DFT results

r2SCAN+rVV10 run on P4S4 [P2_1/c, no. 14], (120) facet finished: surface energy = 0.18 J/m2
DFT-r2SCAN run on Zr2N [P4_2/mnm, no. 136], (301) facet finished: surface energy = 2.21 J/m2
r2SCAN+rVV10 run on CsNa3Au [R-3m, no. 166] finished: volume = 40.7 Å³/atom
DFT-HSE06 run on Hf3GeO8 [I-42m, no. 121] finished: computed least direct gap = 6.56 eV
r2SCANh run on Zn7In16AlO32 [P-43m, no. 215] finished: volume = 12.6 Å³/atom
DFT-r2SCAN run on ScNbNi6 [P6_3/mmc, no. 194] finished: volume = 12.2 Å³/atom
RPBE run on Mn3Co4Ge [Im-3m, no. 229] (remark: on (110)) finished: potential of zero charge in RPBE = -0.35 V, double layer's capacitance in RPBE = 20.1 μF/cm²
DFT-HSE06 run on NaCaYCdF8 [I-4m2, no. 119] finished: computed band gap = 7.49 eV
DFT-r2SCAN run on Zr5Sb3 [P6_3/mcm, no. 193] (remark: the magnetic order is undecided) finished: largest atomic moment = 0.22 μB, magnetisation = 0.09 T, size of the spin polarisation at Fermi level = 23 %, lead of parallel spins over the best other order = 2 meV per magnetic atom
DFT-HSE06 run on rock-salt SrO finished: computed band gap = 4.79 eV; vs observed: band gap 5.7 eV
r2SCAN+rVV10 run on Ta4BeAl [P4/mcc] finished: volume = 15.8 Å³/atom
r2SCAN, from the Fermi surface run on ErFe2Co3 [P6/mmm] finished: mean plasma frequency = 4.36 eV
DFT-r2SCAN run on Zr16In8ON7 [P-3m1, no. 164], no spin finished: energy of formation = -1.26 eV/atom
optB88-vdW run on Bi2GaSe4 [R-3m, no. 166] finished: net moment = 0.00 μB/atom
DFT-r2SCAN run on BaMnCuAs2 [P4/nmm, no. 129] finished: volume = 22.2 Å³/atom
DFT-r2SCAN run on CuMo2O7 [P2/c, no. 13] finished: shear modulus = 18 GPa, Young's modulus = 45 GPa